First-principles data

GaAlNAs [P-4m2] | PET-OMat-S (machine-learned potential) | VRH shear modulus G: 51.18 GPa | Young's modulus E in the Hill approximation: 130.7 GPa | C11: 184.2 GPa | C12: 34.08 GPa | C13: 74.91 GPa | C33: 141.9 GPa
Hf<sub>2</sub>SnO<sub>6</sub> [P-31m] | PBEsol | V/N: 12.1 Å^3/atom
ordered Sr<sub>0.5</sub>Ca<sub>0.5</sub>SO<sub>4</sub> [R-3] | r²SCAN+D4 (remark: without LO-TO splitting) | maximum zone-center phonon frequency (no LO-TO splitting): 1182 cm-1
Rb4KH5 [R-3m] | PBEsol (remark: without LO-TO splitting) | maximum zone-center phonon frequency (no LO-TO splitting): 738 cm-1
Mo2Ru [I4/mmm] | PBEsol | formation energy from the elements: 0.23 eV atom⁻¹
ScYAlN<sub>3</sub> [P-3m1] | PET-OMAD-S (machine-learned potential) | VRH shear modulus G: 124.9 GPa | Young's modulus E in the Hill approximation: 308.5 GPa | C11: 385.1 GPa | C12: 122.0 GPa | C13: 78.90 GPa | C33: 417.3 GPa
HfP<sub>2</sub>O<sub>6</sub>F<sub>2</sub> [P-3m1] | HSE06+BSE | E<sub>b</sub>^exc of the direct-exciton ground state: 1.564 eV | lowest dipole-allowed exciton energy: 5.793 eV | BSE refractive index at 589 nm: 1.637
Sr<sub>2</sub>CuN<sub>2</sub> [I4/mmm] | r2SCAN | density ρ: 4.867 g/cm^3 | average nearest-neighbor distance ⟨d<sub>NN</sub>⟩: 2.113 angstrom | a: 3.800 angstrom | cell parameter along the c axis: 12.61 angstrom | average nearest-neighbor distance at the 5-coordinate Sr site: 2.672 angstrom
FeGaGe [F-43m] | PBEsol | bulk modulus K: 140 GPa
MnGa [Cmcm] | SCAN+rVV10 | magnetic moment per atom: 1.66 μB/atom
SrMgSe<sub>4</sub> [I222] | HSE06 | calculated direct band gap: 2.615 eV
VB<sub>2</sub> [R-3m], uniaxial strain ∥ [0001]: -1.6% | WC | calculated E<sub>g</sub>: 0.00 eV; vs experiment: unstrained VB2 (P6/mmm): band gap 0 eV (a metal, no gap)
CsMgBeF<sub>5</sub> [P1] | PET-MAD-S 1.6 (machine-learned potential) | formation energy from the elements: -3.47 eV atom⁻¹
ordered NaBa<sub>0.75</sub>Sr<sub>0.25</sub>As [P-43m] | r²SCAN+SOC | formation energy from the elements: -1.03 eV atom⁻¹
Ga2SbN2As [P3m1] | PBEsol | calculated E<sub>g</sub>: 0.00 eV
ordered LaYP<sub>0.5</sub>Sb<sub>0.5</sub>Bi [P2/m] | WC (remark: doubtful: it includes the strain energy of another functional's geometry) | mixing energy relative to La<sub>4</sub>PSbBi<sub>2</sub> and Y<sub>4</sub>PSbBi<sub>2</sub> in the P2/m structure: 20.80 meV/atom
Ba<sub>3</sub>SrTa<sub>2</sub>O<sub>9</sub> [P6<sub>3</sub>/m] | HSE06 | calculated E<sub>g</sub>: 5.72 eV
MgIn<sub>2</sub>Se<sub>4</sub> [I422] | evGW0@r²SCAN | calculated E<sub>g</sub>: 0.75 eV
BaLaAuGa [F-43m] | HSE06 | formation energy from the elements: -0.51 eV atom⁻¹
Pd<sub>2</sub>Cd<sub>5</sub>Ag [Cmmm] | r2SCAN | lowest optical phonon frequency at Γ (imaginary shown as negative): 32.43 cm-1
Ag<sub>2</sub>Au [I4/mmm], (001) in-plane biaxial strain of +2% | r2SCAN (remark: without LO-TO splitting) | maximum zone-center phonon frequency (no LO-TO splitting): 151 cm-1
SiSb<sub>2</sub>Se<sub>4</sub> [R-3m] | r²SCAN+rVV10 (remark: without LO-TO splitting) | maximum zone-center phonon frequency (no LO-TO splitting): 260 cm-1
Al<sub>3</sub>NAs<sub>2</sub> [I-4m2] | r2SCAN | lowest optical phonon frequency at Γ (imaginary shown as negative): 95.33 cm-1 | mean phonon thermal conductivity κ<sub>ph</sub> at a temperature of 300 K: 23.41 W m-1 K-1 | κ<sub>lat</sub> ⊥ c at 300 K: 26.28 W m-1 K-1 | mean κ<sub>lat</sub> of the monoisotopic crystal at T = 300 K: 23.41 W m-1 K-1
α-Ga4GeO8 [C2/m] | r2SCAN | a: 12.22 angstrom | b lattice parameter: 3.003 angstrom | cell parameter along the c axis: 9.400 angstrom | density ρ: 5.646 g/cm^3 | average nearest-neighbor distance ⟨d<sub>NN</sub>⟩: 1.850 angstrom | conventional-cell β: 125.1 degrees; vs experiment: a = 12.169, b = 3.005, c = 9.414 Å (diffraction, on the paper's own axes)
L12 CrNi<sub>3</sub> | r2SCAN (remark: without LO-TO splitting) | maximum zone-center phonon frequency (no LO-TO splitting): 290 cm-1
ordered Ba<sub>0.5</sub>Sr<sub>0.5</sub>CaLa<sub>2</sub>O<sub>5</sub> [I422] | SevenNet-l3i5+D3(BJ) (machine-learned potential) | lowest optical phonon frequency at Γ (imaginary shown as negative): -47.99 cm-1
Zn<sub>7</sub>Se<sub>5</sub>Te<sub>2</sub> [R3m] | PET-OMat-S+D3(BJ) (machine-learned potential) | bulk modulus K: 57 GPa
ordered Zn<sub>0.2</sub>Cd<sub>0.8</sub>S<sub>0.4</sub>Te<sub>0.6</sub> [R3m] | PBEsol (remark: doubtful: the gap is so narrow that the bands may be crossed or inverted) | calculated direct band gap: 0.054 eV
Sn<sub>2</sub>GeS<sub>3</sub>Se<sub>3</sub> [P3m1] | r²SCAN+D3(BJ) | V/N: 23.6 Å^3/atom
In<sub>4</sub>Al<sub>2</sub>AsSb<sub>5</sub> [P3m1], (0001) in-plane biaxial strain of -2% | r2SCAN (remark: without LO-TO splitting) | maximum zone-center phonon frequency (no LO-TO splitting): 324 cm-1
TaV<sub>2</sub>MoO<sub>6</sub> [R3] | HSE06 (remark: doubtful) | electron effective mass: 1.20 m0
InFeB<sub>2</sub>O<sub>6</sub> [R-3], uniaxial strain ∥ [11-20]: +1% | PBEsol (remark: not the ground state) | V/N: 9.7 Å^3/atom